{"compound": "lutetium indium sulfide (LuIn2S4)", "space_group": "Imma, #74", "method": "PET-MAD-S 1.6 (machine-learned potential)", "cell volume per atom [Å³ per atom]": 24.6}
{"compound": "cesium beryllium chloride (CsBeCl3)", "space_group": "Cmc21, #36", "method": "PET-OMAD-S (machine-learned potential)", "E_form [eV/atom]": -1.77}
{"compound": "TiPd3Zn2 intermetallic", "space_group": "P4/mmm, #123", "method": "r2SCAN", "ρ_0λ averaged over transport directions [10⁻¹⁶ Ω m²]": 13.91, "basal-plane ρλ [10⁻¹⁶ Ω m²]": 14.12, "ρ_0λ along c [10⁻¹⁶ Ω m²]": 13.49}
{"compound": "Ti3Mo2 intermetallic", "space_group": "R-3m, #166", "system": "+1% (0001) biaxial strain", "method": "optB88-vdW", "cell volume per atom [Å³ per atom]": 16.3}
{"compound": "AgPd intermetallic", "space_group": "P4/nmm, #129", "system": "(4+4) SL", "method": "r2SCAN", "calculated band gap [eV]": 0.00}
{"compound": "A15 V3Pt", "space_group": "Pm-3n, #223", "system": "+0.8% (001) biaxial strain", "method": "r2SCAN", "remark": "without LO-TO splitting", "highest Γ-point phonon frequency [cm^-1]": 267}
{"compound": "Ba2Zn2AsSbF2", "space_group": "P4mm", "method": "PBE0-1/3", "calculated band gap [eV]": 1.69}
{"compound": "InGa3P3Sb", "space_group": "R3m", "system": "+0.5% biaxial strain in the (0001) plane", "method": "SevenNet-0 (machine-learned potential)", "remark": "without LO-TO splitting", "highest Γ-point phonon frequency [cm^-1]": 344}
{"compound": "CoNi2Al intermetallic", "space_group": "R-3m, #166", "system": "using the CoNi2Cu cell parameters", "method": "r2SCAN+rVV10", "density of states within about 0.2 eV of the Fermi energy [states/eV per atom]": 0.767, "mean carrier speed at the Fermi energy [10⁵ m/s]": 3.603, "spin polarization around the Fermi energy [%]": -60.19, "largest single-site spin moment (m_max) [Bohr magnetons]": 1.964}
{"compound": "B5N3As2", "space_group": "Imm2", "method": "mBEEF", "E_form [eV/atom]": -0.26}
{"compound": "ordered Ga0.875Al0.125S", "space_group": "P3m1, #156", "system": "uniaxial [11-20] strain of -1%", "method": "r2SCAN+D3(BJ)", "cell volume per atom [Å³ per atom]": 21.4}
{"compound": "cadmium selenide (CdSe)", "space_group": "R3m, #160", "system": "-3% uniaxial deformation along [1-100], cell otherwise fixed", "method": "HSE06", "remark": "without LO-TO splitting", "highest Γ-point phonon frequency [cm^-1]": 206}
{"compound": "GaAl2N2P", "space_group": "Cm", "method": "r2SCAN", "minimum distance from Ga to its nearest neighbors [Å]": 1.991, "distance from gallium to the furthest atom in its first coordination sphere [Å]": 2.020}
{"compound": "Mg4Al intermetallic", "space_group": "I4/m, #87", "method": "HSE06", "remark": "without LO-TO splitting", "highest Γ-point phonon frequency [cm^-1]": 253}
{"compound": "1T-PdSe2", "space_group": "P-3m1", "method": "SCAN", "density of states within about 0.2 eV of the Fermi energy [states/eV per atom]": 0.361, "mean carrier speed at the Fermi energy [10⁵ m/s]": 4.940}
{"compound": "aluminum nitride (AlN)", "space_group": "R3m, #160", "system": "external pressure of 7.5 GPa", "method": "GAM", "cell volume per atom [Å³ per atom]": 10.2, "measured": "AlN (P63mc) at ambient pressure: volume 10.43 Å³/atom (diffraction)"}